Benchmark for Nb4NiSi (P4/mcc)

Debye temperature. Calculations give 490 K with r2SCAN meta-GGA. Measurements give 415 K (calorimetric, heat capacity).

Electron-phonon coupling. Calculations give 0.63 with r2SCAN meta-GGA. Measurements give 0.6 (by McMillan's formula, from heat capacity).

Band gap. Calculations give 0.00 eV with BLYP, 0.00 eV with r²SCAN+rVV10, 0.00 eV with DFT (PBEsol), 0.00 eV with DFT (PBE), 0.00 eV with r2SCAN meta-GGA, 0.00 eV with PW91, 0.00 eV with LAK and 0.00 eV with DFT-LDA. In the lab it is 0 eV (a metal, no gap).